First-principles data

Task: estimate the PBE+D3(BJ) result for Mg5S3Se2 in R3m, no. 160.
Answer: calculated smallest direct gap 2.760 eV

Task: estimate the PBEsol result for a (11-20) slab of Ga2AsSb (~8 Å slab cut parallel to {110} of the cubic parent structure, with P occupying the outermost As sites).
Answer: calculated smallest direct gap 0.931 eV

Task: estimate the HSE06@PBE result for the (11-20) surface of Ga2CS in R3m (7.0 Å film).
Answer: calculated smallest direct gap 1.881 eV

Task: estimate the PBE+D3 result for the (11-20) surface plane of Mg2ZnO3 in P-3m1, no. 164 (film thickness 9.0 Å).
Answer: calculated smallest direct gap 1.364 eV

Task: estimate the HSE06@PBE result for the (11-20) surface plane of w-BN (film thickness 11.5 Å).
Answer: calculated smallest direct gap 5.779 eV
As measured, BN (hexagonal (layered), P63/mmc) has a smallest direct gap of 6.42 eV (film, 300 K, photocurrent excitation spectroscopy).

Task: estimate the r2SCAN result for PbSnS2 in Amm2, no. 38 (remark: doubtful).
Answer: calculated smallest direct gap 1.498 eV

Task: estimate the HSE06@PBE result for WMoO4 in Cm, no. 8.
Answer: calculated smallest direct gap 2.145 eV

Task: estimate the r2SCAN result for Ga2AlSb3 in Imm2, no. 44.
Answer: calculated smallest direct gap 0.861 eV

Task: estimate the PBEsol result for the (11-20) surface of AgGaSeTe in P3m1 (9.6 Å film).
Answer: calculated smallest direct gap 0.864 eV

Q: What does RPBE give for the (100) surface of YSc2InN4 in I4/mmm (9.3 Å film)?
A: The calculated smallest direct gap is 0.991 eV.

Q: What does PBE0@PBE give for the (11-20) surface plane of NaSnP in P63mc, no. 186 (film thickness 9.8 Å)?
A: The calculated smallest direct gap is 1.318 eV.

Task: estimate the PBE0@PBE result for alpha-cristobalite-like CO2.
Answer: calculated smallest direct gap 10.03 eV

Q: What does revPBE+D3(BJ) give for the (110) surface of Ca3BN3 in P4/mmm (12.5 Å film)?
A: The calculated smallest direct gap is 0.790 eV.

Task: estimate the RPBE result for the (100) surface plane of MgTe3 in P-421m, no. 113 (film thickness 7.8 Å) (remark: doubtful: the cells may differ in a second way, such as a distortion that only some of them made, so their differences needn't come from the stated change).
Answer: calculated smallest direct gap 0.647 eV

Q: What does HSE06@PBE give for an isolated sheet of InSbSe3 in R3m, no. 160 (2-layer stack)?
A: The calculated smallest direct gap is 1.185 eV.
In experiments on bulk InSbSe3 (Pnma), the band gap is 0.92 eV (optical measurement).

Task: estimate the RPBE result for the (11-20) surface plane of B2AsSb in R3m, no. 160 (film thickness 3.5 Å).
Answer: calculated smallest direct gap 1.491 eV

Q: What does LDA give for a sheet of Ge2SbBiS5 in P3m1 (1 layer)?
A: The calculated smallest direct gap is 0.796 eV.

Q: What does r2SCAN give for the (110) surface plane of rock-salt PbTe in Fm-3m, no. 225 (film thickness 4.6 Å)?
A: The calculated smallest direct gap is 1.510 eV.
When bulk PbTe (rocksalt, Fm-3m) is measured, the smallest direct gap is 0.32 eV (300 K).

Task: estimate the PBE+D3(BJ) result for a sheet of Sn2PtS2Se4 in Cm (1 layer).
Answer: calculated smallest direct gap 1.218 eV

Q: What does HSE06@PBE give for the (11-20) surface plane of ferroelectric LiNbO3 (film thickness 10.3 Å)?
A: The calculated smallest direct gap is 5.052 eV.
As measured, bulk LiNbO3 (R3c) has a smallest direct gap of 3.8 eV (single crystal, optical absorption).

Task: estimate the PBE result for the (11-20) surface plane of ScInAlN3 in P3m1, no. 156 (film thickness 6.2 Å).
Answer: calculated smallest direct gap 0.369 eV

Q: What does PBEsol give for the (100) surface of SiGe in Ama2 (3.9 Å film, hydrogen-capped)?
A: The calculated smallest direct gap is 2.028 eV.

Q: What does PBEsol give for an isolated sheet of 1T-GeI2 (1L nanosheet)?
A: The calculated smallest direct gap is 2.492 eV.
As measured, bulk GeI2 (P-3m1) has a band gap of 2.59 eV (optical measurement).

Q: What does HSE06@PBE give for corundum-type In2O3 in R-3c?
A: The calculated smallest direct gap is 2.417 eV.
Experimentally, In2O3 (cubic, Ia-3) has a band gap of 2.8 eV (direct).

Task: estimate the LDA result for the (11-20) surface plane of LiAlPI in R3m, no. 160 (film thickness 6.3 Å) (remark: doubtful: the cells may differ in a second way, such as a distortion that only some of them made, so their differences needn't come from the stated change).
Answer: calculated smallest direct gap 1.381 eV

Task: estimate the LAK result for the (001) surface plane of TiGe2O6 in C2, no. 5 (film thickness 17.3 Å).
Answer: calculated smallest direct gap 4.436 eV

Task: estimate the LDA result for an isolated sheet of LuTlAsCl in R3m, no. 160 (2-layer stack).
Answer: calculated smallest direct gap 1.632 eV

Q: What does LDA give for a sheet of BP in P63/mmc (1 layer)?
A: The calculated smallest direct gap is 0.816 eV.
Experimentally, BP (F-43m) has a smallest direct gap of 4.25 eV (film, photo- and electroreflectance).

Q: What does rev-vdW-DF2 give for the (11-20) surface plane of SnSiGe2 in P3m1, no. 156 (film thickness: 4.2 Å, termination: H)?
A: The calculated smallest direct gap is 2.834 eV.

Q: What does HSE06@PBE give for the (110) surface plane of sphalerite ZnTe (film thickness 8.7 Å)?
A: The calculated smallest direct gap is 2.619 eV.
As measured, bulk ZnTe (cubic, F-43m) has a band gap of 2.26 eV (300 K).

Q: What does HSE06 give for ScAl5N6 in C2/m, no. 12?
A: The calculated smallest direct gap is 4.589 eV.

Q: What does HSE06@PBE give for an isolated sheet of SnGeS2 in Pmc21, no. 26 (2-layer stack)?
A: The calculated smallest direct gap is 2.058 eV.